r2SCAN meta-GGA predicts that NbMo2 (space group Cmcm) (at 4 GPa) (remark: without LO-TO splitting) has a highest zone-center phonon frequency of 270 cm-1. HSE06 hybrid DFT gives LaPdSb (space group F-43m) (on the lattice of ErPdSb) a lowest optical phonon at the zone centre (negative if imaginary) of 151.3 cm⁻¹. r2SCAN meta-GGA predicts that tetragonal CSi₂ (space group I-4m2) has a density of 2.896 g/cm³, a mean distance to the nearest neighbour of 1.995 Å, a lattice constant a of 3.301 Å, a lattice constant c of 14.35 Å and a mean distance from the C site to its 4 nearest neighbours of 1.946 Å. PBEsol+DMFT gives tetragonal Ru₂CoAl₃ (space group P4/mmm) a largest lasting moment of a d shell in the paramagnet of 0.134 μB, a largest instantaneous moment of a d shell of 1.380 μB and a mass enhancement of the quasiparticles of 1.246. PET-OMAD-S (machine-learned potential) predicts that monoclinic PdSe₅ (space group P2/m) has a shear modulus (Hill average) of 24.81 GPa, a Young's modulus (Hill average) of 62.86 GPa, a highest zone-centre vibration of the computed cell of 216.5 cm⁻¹, a Poisson's ratio (Hill average) of 0.267, a longitudinal speed of sound in a polycrystal of 3.428 km/s and a transverse speed of sound in a polycrystal of 1.933 km/s. HSE06 hybrid DFT predicts that tetragonal ZrWAg (space group P4/nmm) has a calculated band gap of 0.00 eV. DFT-LDA gives hexagonal KAgTe (space group P-6m2) a lowest optical phonon at the zone centre (negative if imaginary) of 59.85 cm⁻¹. HSE06 hybrid DFT gives tetragonal ordered In₀.₅Al₀.₅As₀.₂₅Sb₀.₇₅ (space group P-4m2) a lowest optical phonon at the zone centre (negative if imaginary) of 48.65 cm⁻¹. DFT (PBEsol) predicts that tetragonal Ba₃CdN₂O (space group P4/mmm) has a volume of 22.4 Å³/atom. DFT (PBEsol) predicts that tetragonal Li₂YLuS₄ (space group I-4m2) has a mean electronic relative permittivity of 6.403, a long-wavelength refractive index (mean over directions) of 2.530 and a birefringence (extraordinary less ordinary index) of -0.061. r2SCAN+SOC predicts that BiTe (space group Fm-3m) (on the lattice of InTe) has a density of states within about 0.2 eV of the Fermi level of 0.455 states/eV per atom and a mean Fermi velocity of 12.02 10⁵ m/s. HSE06 hybrid DFT gives tetragonal Ag₂Rh₅ (space group I4/mmm) ([001] axis strained uniaxially by +3%) a density of states within about 0.2 eV of the Fermi level of 0.704 states/eV per atom, an energy relative to the unstrained cell of 6.781 meV/atom and a uniaxial stress, positive in tension of 4.906 GPa. HSE12+SOC predicts that tetragonal La₂YGa (space group P4/mmm) (at the lattice parameters of La₂YSn) has a mean Fermi velocity of 3.856 10⁵ m/s. HISS predicts that Ga3B2NP4 (space group R3m) has a calculated band gap of 0.85 eV. DFT (PBEsol) predicts that orthorhombic LiYLuF₇ (space group Amm2) has a volume of 16.3 Å³/atom. PET-OMat-S (machine-learned potential) predicts that tetragonal La₃MgN (space group P4/mmm) has a shear modulus (Hill average) of 21.47 GPa, a Young's modulus (Hill average) of 52.57 GPa, an elastic constant C11 of 60.67 GPa, an elastic constant C12 of 26.38 GPa, an elastic constant C13 of 21.36 GPa and an elastic constant C33 of 37.10 GPa. DFT (PBEsol) predicts that orthorhombic ordered Mg₀.₂Zn₀.₈S₀.₈Se₀.₂ (space group Imm2) has a calculated smallest direct gap of 1.936 eV. r2SCAN meta-GGA gives CdZnSn2As4 (space group I-4) a volume of 26.8 Å³/atom. WC predicts that NbPt6Ga (space group P4/mmm) (remark: doubtful: it includes the strain energy of another functional's geometry) has a formation energy of -0.59 eV/atom. DFT (PBEsol) gives V4Cr2N3 (space group C2) a lowest optical phonon at the zone centre (negative if imaginary) of 179.2 cm⁻¹. PET-OMat-S (machine-learned potential) gives tetragonal Ta₃VCr₈ (space group P-4m2) a lowest optical phonon at the zone centre (negative if imaginary) of 108.7 cm⁻¹. PET-OMat-S (machine-learned potential) predicts that Sc2CuGa3 (space group P3m1) has a formation energy of -0.56 eV/atom. HSE06 hybrid DFT gives monoclinic ordered AgGaS₁.₅Te₀.₅ (space group C2) ((001) plane strained biaxially by +1.5%) a lowest optical phonon at the zone centre (negative if imaginary) of 36.86 cm⁻¹. PBEsol+DMFT gives orthorhombic NbVN₂ (space group Imm2) a largest lasting moment of a d shell in the paramagnet of 0.058 μB, a largest instantaneous moment of a d shell of 1.666 μB and a mass enhancement of the quasiparticles of 1.198. vdW-DF2 predicts that orthorhombic BaCaZnAg (space group Amm2) (remark: doubtful: it includes the strain energy of another functional's geometry) has a formation energy of -0.37 eV/atom. r2SCAN+rVV10 predicts that rhombohedral ordered Ga₀.₆Al₀.₄P₀.₄Sb₀.₆ (space group R3m) (+2.25% shear deformation between [11-20] and [1-100]) has a calculated smallest direct gap of 0.413 eV. RPA@r2SCAN predicts that rhombohedral ScGaF₆ (space group R-3) has a formation energy of -3.50 eV/atom. r2SCAN meta-GGA predicts that MnP-type PdSi (space group Pnma) ((100) plane strained biaxially by -1.2%) has a volume of 14.6 Å³/atom. In experiments on unstrained PdSi (Pnma), the volume is 14.51 Å³/atom (diffraction). rVV10 gives monoclinic LaSc₂H₃At₆ (space group Cm) a formation energy of -1.03 eV/atom. MACE-MPA-0 (machine-learned potential) gives HfMo3C2N2 (space group P-3m1) an elastic constant C44 of 64.57 GPa, a Poisson's ratio (Hill average) of 0.357, a longitudinal speed of sound in a polycrystal of 6.721 km/s, a transverse speed of sound in a polycrystal of 3.165 km/s and an elastic Debye temperature of 478.3 K. SevenNet-l3i5 (machine-learned potential) predicts that Cr3WSi8 (space group C222) has an elastic Debye temperature of 496.1 K. r2SCAN+D3(BJ)-ATM predicts that Zn2HfSiO6 (space group R3) has a volume of 9.9 Å³/atom.